First-principles data

With GGA-PBE, we obtain for TiLaO₃ [P3m1, No. 156] a volume of 13.5 Å³/atom. Experiment gives TiLaO3 (Pm-3m) a volume of 12.05 Å³/atom (diffraction).

With PET-OMAD-S (machine-learned potential), we obtain for HgRh₂Li₄Si [R3m, No. 160] a formation energy per atom of -0.42 eV atom⁻¹.

With SevenNet-0 (machine-learned potential), we obtain for Cs2AgGaCl6 [P4/mmm] a formation energy per atom of -1.41 eV atom⁻¹.

Calculations on zinc blende Si₀.₅Ge₀.₅ (uniaxial strain ∥ [111]: -2%) with Tersoff (force field) yield a lowest optical phonon frequency at Γ (imaginary shown as negative) of 449.6 1/cm.

With GGA-PBEsol, we obtain for ordered Mg₀.₅Zn₀.₅O [R3m, No. 160] a volume of 11.9 Å³/atom.

With PET-OMAD-S+D3(BJ) (machine-learned potential), we obtain for BiSbCl [Cm, No. 8] a formation energy per atom of -0.36 eV atom⁻¹.

With LAK, we obtain for PbSnSbBi [R3m, No. 160] a calculated bandgap energy of 0.00 eV.

Calculations on NbTiGe₂Si₂ [F222, No. 22] with GGA-PBEsol yield a volume of 14.9 Å³/atom.

Calculations on antifluorite PtK₂Br₆ (ε_biax = +3% in the (001) plane) with DFT-LDA yield a volume of 28.2 Å³/atom. In the lab, unstrained PtK2Br6 (Fm-3m) shows a volume of 30.80 Å³/atom (diffraction).

With GGA-PBE, we obtain for ordered Hf₀.₂₅Ti₀.₇₅Si [P2₁/m, No. 11] ((001) biaxial strain, ε_∥ = +3%, ε_⊥ = 0) a mean nearest-neighbour (NN) spacing of 2.554 Å, a shortest Si–X distance (X in the first shell) of 2.431 Å and a maximum first-shell Si–neighbour separation r_max of 2.896 Å.

Calculations on Al₃YB₂N₆ [P3m1, No. 156] with GGA-PBE yield a reciprocal of the direction-averaged inverse hole effective mass of 0.776 m₀.

With PET-OMat-S (machine-learned potential), we obtain for Al₅Cu₄Ag [C2/m, No. 12] a G_VRH of 52.29 GPa and a modulus of elasticity (Hill average) of 133.8 GPa.

With PET-OMat-S (machine-learned potential), we obtain for Si₃As₄ [P6₃/m, No. 176] a K_0 of 49 GPa.

With EAM (force field), we obtain for FeNi₃ [I4/mmm, No. 139] (uniaxial strain ∥ [110]: +0.75%) an E_strain of 0.783 meV/atom and an applied uniaxial stress (σ > 0 for tension) of 3.085 GPa.

With GGA-PBE, we obtain for SnHfO₄ [Cmmm, No. 65] (uniaxial strain ∥ [010]: -1.5%) a lattice parameter along the a axis of 6.837 Å, a lattice parameter b of 6.795 Å, a unit cell dimension c of 3.238 Å, a ρ of 7.974 g/cm3, a mean nearest-neighbour (NN) spacing of 2.083 Å and a mean transverse strain ε_trans of 0.171 %.

Calculations on WTe3O12 [Pmm2] with DFT-LDA yield a volume of 11.2 Å³/atom.